When orthorhombic Ir-Pt-Co-Al compound IrPt2CoAl4 [Cmmm] is calculated with DFT-r2SCAN, the cell length a is 6.725 angstrom, the lattice parameter b is 8.014 angstrom, the cell length c is 3.989 angstrom, the calculated density is 11.57 g/cc and the nearest-neighbor distance averaged over all atoms is 2.581 angstrom.

When monoclinic C4H4I2HgN2 [C2/c] is calculated with rVV10, the cell length a is 10.61 angstrom, the lattice parameter b is 13.78 angstrom, the cell length c is 7.814 angstrom, the calculated density is 4.085 g/cc, the nearest-neighbor distance averaged over all atoms is 1.515 angstrom and the ∠(a, c) of the conventional cell is 130.5 °.

When monoclinic Ga5N2Sb3 [Cm] is calculated with DFT-r2SCAN, the cell length a is 12.58 angstrom, the lattice parameter b is 3.881 angstrom, the cell length c is 9.642 angstrom, the calculated density is 5.990 g/cc, the nearest-neighbor distance averaged over all atoms is 2.235 angstrom and the ∠(a, c) of the conventional cell is 119.1 °.

When Cs4IrS4 [C2/m] (+3% uniaxial strain along [100]) is calculated with DFT-HSE06 (remark: not the ground state), the cell length a is 11.61 angstrom, the lattice parameter b is 7.972 angstrom, the cell length c is 7.285 angstrom, the calculated density is 4.292 g/cc, the nearest-neighbor distance averaged over all atoms is 2.823 angstrom and the shortest Cs nearest-neighbour distance is 3.453 angstrom.

When Ta2Sn3Te10 [P-3m1] is calculated with r2SCAN+D3(BJ), the cell length a is 3.961 angstrom, the cell length c is 33.66 angstrom, the calculated density is 7.242 g/cc, the nearest-neighbor distance averaged over all atoms is 2.884 angstrom, the shortest Te nearest-neighbour distance is 2.841 angstrom and the d_max from Te to its first coordination shell is 2.915 angstrom.

We ran DFT-HSE06 on monoclinic Pb4Sn3S6Se [Cm] ([010] axis strained uniaxially by -1%) (remark: doubtful: the cells may differ in a second way, such as a distortion that only some of them made, so their differences needn't come from the stated change) and found that its cell length a is 14.23 angstrom, its cell length c is 12.60 angstrom, its shortest Pb nearest-neighbour distance is 2.817 angstrom, its d_max from Pb to its first coordination shell is 3.210 angstrom and its mean ε_trans is 0.467 %.

We ran DFT-PBEsol on CoPt6Sn [P4/mmm] and found that its cell length a is 3.917 angstrom, its cell length c is 7.880 angstrom, its calculated density is 18.51 g/cc, its nearest-neighbor distance averaged over all atoms is 2.721 angstrom, its shortest Co nearest-neighbour distance is 2.705 angstrom and its d_max from Co to its first coordination shell is 2.770 angstrom.

When Sn4Ge2S3Te3 [P2/m] (at 3 GPa) is calculated with DFT-r2SCAN, the cell length a is 7.230 angstrom, the lattice parameter b is 4.117 angstrom, the cell length c is 10.38 angstrom, the calculated density is 5.909 g/cc, the nearest-neighbor distance averaged over all atoms is 2.808 angstrom and the shortest S nearest-neighbour distance is 2.694 angstrom.

When monoclinic La2Sc4As2S [Cm] (-0.8% equibiaxial strain in (001)) is calculated with DFT-r2SCAN, the cell length a is 12.33 angstrom, the lattice parameter b is 3.838 angstrom, the cell length c is 9.134 angstrom, the calculated density is 4.920 g/cc, the nearest-neighbor distance averaged over all atoms is 2.716 angstrom and the shortest Sc nearest-neighbour distance is 2.539 angstrom.

When monoclinic lead mercury telluride PbHgTe2 [C2/m] (-0.8% equibiaxial strain in (010)) is calculated with DFT-r2SCAN, the cell length a is 7.601 angstrom, the lattice parameter b is 13.74 angstrom, the cell length c is 7.611 angstrom, the calculated density is 8.737 g/cc, the nearest-neighbor distance averaged over all atoms is 3.020 angstrom and the shortest Te nearest-neighbour distance is 2.962 angstrom.

We ran r2SCAN+rVV10 on trigonal HfVS3Te [P3m1] and found that its cell length a is 3.571 angstrom, its cell length c is 12.29 angstrom, its calculated density is 5.544 g/cc, its nearest-neighbor distance averaged over all atoms is 2.512 angstrom, its shortest Te nearest-neighbour distance is 2.790 angstrom and its d_max from Te to its first coordination shell is 2.790 angstrom.

We ran DFT-HSE06 on Ba3WO6 [Fm-3m] (at 5 GPa) and found that its cell length a is 8.713 angstrom, its calculated density is 6.948 g/cc, its nearest-neighbor distance averaged over all atoms is 2.197 angstrom, its shortest W nearest-neighbour distance is 1.904 angstrom, its d_max from W to its first coordination shell is 1.904 angstrom and its volumetric strain is -4.165 %.

When monoclinic cadmium mercury selenide Cd3HgSe4 [Pm] (-3.6% equibiaxial strain in (100)) is calculated with DFT-r2SCAN, the cell length a is 7.337 angstrom, the lattice parameter b is 4.198 angstrom, the cell length c is 7.260 angstrom, the calculated density is 6.339 g/cc, the nearest-neighbor distance averaged over all atoms is 2.626 angstrom and the shortest Se nearest-neighbour distance is 2.623 angstrom.

When C28H20N2O2S2 [P21/c] (at 1.5 GPa) is calculated with r2SCAN+D3(BJ), the cell length a is 5.366 angstrom, the lattice parameter b is 11.08 angstrom, the cell length c is 16.64 angstrom, the calculated density is 1.645 g/cc, the nearest-neighbor distance averaged over all atoms is 1.172 angstrom and the shortest C nearest-neighbour distance is 1.077 angstrom. Experiment gives C28H20N2O2S2 (P21/c) a = 5.572 Å (single crystal, 123 K, single-crystal X-ray diffraction, on the paper's own axes).

We ran DFT-r2SCAN on rhombohedral indium copper oxide InCuO [R-3m] and found that its cell length a is 6.009 angstrom, its cell length c is 19.25 angstrom, its calculated density is 6.434 g/cc and its nearest-neighbor distance averaged over all atoms is 1.995 angstrom.

We ran HSE06+D3 on triclinic As2S3 [P-1] ([010] axis strained uniaxially by +0.5%) and found that its cell length a is 5.784 angstrom, its lattice parameter b is 8.897 angstrom, its cell length c is 10.60 angstrom, its calculated density is 3.169 g/cc, its nearest-neighbor distance averaged over all atoms is 2.251 angstrom and its shortest S nearest-neighbour distance is 2.244 angstrom. In the lab, As2S3 (P-1) shows a = 5.758, b = 8.717, c = 10.268 Å (single crystal, single-crystal X-ray diffraction, on the paper's own axes). In the lab, unstrained As2S3 (phase not stated) shows a density of 3490 kg/m³, or 3.49 g/cm³.

We ran DFT-r2SCAN on rhombohedral calcium silver germanide Ca4Ag3Ge [R-3m] and found that its cell length a is 5.158 angstrom, its cell length c is 25.65 angstrom, its calculated density is 4.692 g/cc, its nearest-neighbor distance averaged over all atoms is 3.126 angstrom, its shortest Ge nearest-neighbour distance is 3.130 angstrom and its d_max from Ge to its first coordination shell is 3.141 angstrom.

We ran DFT-r2SCAN on trigonal GaAl3N3As [P3m1] and found that its cell length a is 3.311 angstrom, its cell length c is 11.09 angstrom, its calculated density is 4.220 g/cc and its nearest-neighbor distance averaged over all atoms is 1.973 angstrom.

We ran r2SCAN+D3(BJ) on AgGaSe2 [Ibam] and found that its cell length a is 6.485 angstrom, its lattice parameter b is 9.229 angstrom, its cell length c is 6.056 angstrom, its calculated density is 6.149 g/cc and its nearest-neighbor distance averaged over all atoms is 2.523 angstrom. Experimentally, AgGaSe2 (chalcopyrite, I-42d) has a density of 5.84 g/cm³ (X-ray).

We ran HSE06+D3 on trigonal zirconium titanium tin selenide Zr2TiSn2Se10 [P3m1] and found that its cell length a is 3.750 angstrom, its cell length c is 31.46 angstrom, its calculated density is 5.449 g/cc, its nearest-neighbor distance averaged over all atoms is 2.662 angstrom, its shortest Ti nearest-neighbour distance is 2.590 angstrom and its d_max from Ti to its first coordination shell is 2.591 angstrom.

When Fe13Ni [Amm2] (+1.5% biaxial strain in the (100) plane) is calculated with DFT-PBEsol (remark: doubtful), the cell length a is 3.855 angstrom, the lattice parameter b is 2.457 angstrom, the cell length c is 30.20 angstrom, the calculated density is 9.111 g/cc, the nearest-neighbor distance averaged over all atoms is 2.392 angstrom and the shortest Fe nearest-neighbour distance is 2.379 angstrom.

We ran DFT-HSE06 on rhombohedral lithium yttrium titanium oxide LiYTi2O6 [R3] and found that its cell length a is 5.275 angstrom, its cell length c is 13.50 angstrom, its calculated density is 4.404 g/cc, its nearest-neighbor distance averaged over all atoms is 1.925 angstrom, its shortest Y nearest-neighbour distance is 2.216 angstrom and its d_max from Y to its first coordination shell is 2.361 angstrom.

When monoclinic AsOF [Cc] is calculated with HSE06+D3, the cell length a is 4.621 angstrom, the lattice parameter b is 9.848 angstrom, the cell length c is 4.590 angstrom, the calculated density is 3.498 g/cc, the nearest-neighbor distance averaged over all atoms is 1.773 angstrom and the ∠(a, c) of the conventional cell is 92.24 °.

When rhombohedral Ti3MoC3N [R3m] (-2.25% equibiaxial strain in (10-10)) is calculated with DFT-r2SCAN, the cell length a is 3.057 angstrom, the cell length c is 29.24 angstrom, the calculated density is 6.211 g/cc, the nearest-neighbor distance averaged over all atoms is 2.111 angstrom, the shortest C nearest-neighbour distance is 2.092 angstrom and the d_max from C to its first coordination shell is 2.168 angstrom.